crystal & space group & case & experiment & theory & result \\
\hline
KB3H8 & Cmcm, No. 63 & - & a = 7.426, b = 8.081, c = 8.196 Å (298 K, diffraction, on the paper's own axes) & DFT-r2SCAN & b lattice parameter 7.941 Å; unit-cell edge length c 8.027 Å \\
Pb3O4 & Pbam & Ta substituting for Pb (site 1 of 2), 1 in 12 & - & DFT-r2SCAN & b lattice parameter 9.932 Å; unit-cell edge length c 3.447 Å; mean dopant-site bond length (CN = 6) 2.014 Å; relative change in mean atomic volume -0.478 % \\